{"formula": "TlNiHf2F11", "sg": "P-1", "xc": "PBE+U", "highest spin moment of any atom [μ_B]": 1.860}
{"formula": "antiperovskite La3AlC", "case": "+3% biaxial (001) strain at constant perpendicular cell length", "xc": "PBE+D3(BJ)", "computed Eg [eV]": 0.00}
{"formula": "Ag3CuNi2Sn2", "sg": "P-4m2", "case": "+0.8% biaxial strain in the (001) plane", "xc": "BLYP", "remark": "doubtful: it relaxed to a cell whose proportions differ from the given one's by over 8%", "average volume per atom [Å³/atom]": 17.5}
{"formula": "demicheleite-(Br) (BiSBr)", "case": "(100) biaxial strain, ε = -1.5%", "xc": "PBE+D3", "average volume per atom [Å³/atom]": 27.6, "experiment": "unstrained BiSBr (Pnma): volume = 26.00 Å³/atom (diffraction)"}
{"formula": "MoCSi", "sg": "I4mm", "case": "+0.8% biaxial strain in the (001) plane", "xc": "PET-OMat-S (machine-learned potential)", "average volume per atom [Å³/atom]": 12.7}
{"formula": "NaNbO3", "sg": "R3m", "xc": "PBE+D3(BJ)-ATM+SOC", "average volume per atom [Å³/atom]": 12.5, "experiment": "NaNbO3 (Pbcm): volume = 11.92 Å³/atom (diffraction)"}
{"formula": "Ca2SrSnF8", "sg": "P4mm", "xc": "PBE+D3(BJ)", "electron band mass [m_e]": 1.29}
{"formula": "ThBiSe", "sg": "P4/nmm", "case": "on the lattice of ThSbSe", "xc": "PBEsol", "average DOS within approximately ±0.2 eV of the Fermi level [states/eV per atom]": 0.562}
{"formula": "Sb2SSeI2", "sg": "Pmn21", "case": "+2.4% uniaxial strain along [010]", "xc": "PBE+D4", "remark": "doubtful", "reciprocal of the direction-averaged inverse hole effective mass [m_e]": 1.710}
{"formula": "Zn2SSe", "sg": "P-4m2", "case": "+0.75% biaxial strain in the (001) plane", "xc": "Stillinger-Weber (force field)", "average volume per atom [Å³/atom]": 21.6}
{"formula": "HfRu2NiSi4", "sg": "Pm", "case": "+1% uniaxial strain along [001]", "xc": "r²SCAN", "longest Ru bond length in the first coordination shell [Å]": 3.068, "average transverse strain [%]": -0.455}
{"formula": "GeHfO3", "sg": "Pm-3m", "xc": "PBEsol", "density [g/cm^3]": 7.393, "average nearest-neighbor distance [Å]": 2.201, "cell parameter a [Å]": 4.065, "average Hf-site bond length (6 nearest neighbors) [Å]": 2.033}
{"formula": "cubic diamond (C)", "xc": "r2SCAN+D3(BJ)", "remark": "without LO-TO splitting", "maximum zone-center phonon frequency (no LO-TO splitting) [cm-1]": 1331, "experiment": "highest zone-centre phonon = 1332 cm⁻¹ (diamond, single crystal, T2g, Raman)"}
{"formula": "FeCo3Se8", "sg": "R-3", "xc": "PET-OMat-S (machine-learned potential)", "lowest q = 0 optical phonon frequency ν_opt (minus sign if imaginary) [cm-1]": 106.9}
{"formula": "hcp Ag", "sg": "P63/mmc", "xc": "PBEsol", "average DOS within approximately ±0.2 eV of the Fermi level [states/eV per atom]": 0.292, "average vF [10⁵ m/s]": 12.72}
{"formula": "AgBiV4O12", "sg": "P-1", "xc": "WC", "remark": "doubtful: it includes the strain energy of another functional's geometry", "enthalpy of formation [eV/atom]": -2.03}
{"formula": "HfSn3Se6S2", "case": "two-dimensional crystal, in-plane εxx = εyy = +0.75%", "xc": "r²SCAN", "ionization potential (IP) [eV]": 6.55}
{"formula": "CuPt-ordered Ga2PAs", "sg": "R3m", "case": "+1.5% uniaxial strain along [0001]", "xc": "PBE", "lowest q = 0 optical phonon frequency ν_opt (minus sign if imaginary) [cm-1]": 70.96}
{"formula": "ordered Sn0.5Ge0.5S2", "case": "two-dimensional crystal", "xc": "PBE", "ionization potential (IP) [eV]": 6.46}
{"formula": "TaNb2WC4", "sg": "R3m", "xc": "PET-OMAD-S (machine-learned potential)", "remark": "without LO-TO splitting", "maximum zone-center phonon frequency (no LO-TO splitting) [cm-1]": 696}
{"formula": "WNbS3Te", "sg": "P3m1", "case": "(0001) biaxial strain, ε = +0.8%", "xc": "PBE+D3(BJ)", "average DOS within approximately ±0.2 eV of the Fermi level [states/eV per atom]": 0.848, "E_strained − E_unstrained [meV atom⁻¹]": 1.825, "half-trace of the in-plane stress tensor (compression negative) [GPa]": 0.295}
{"formula": "ordered Sn0.875Ge0.125", "sg": "Cm", "xc": "LAK", "average DOS within approximately ±0.2 eV of the Fermi level [states/eV per atom]": 0.035}
{"formula": "MnZnTe2", "sg": "P-4m2", "xc": "r²SCAN", "magnetic moment [μB per atom]": 0.00}
{"formula": "fcc Co", "xc": "PBEsol", "average nearest-neighbor distance [Å]": 2.451, "cell parameter a [Å]": 3.466, "average Co-site bond length (12 nearest neighbors) [Å]": 2.451, "experiment": "a = 3.552 Å (β, fcc, 298 K)"}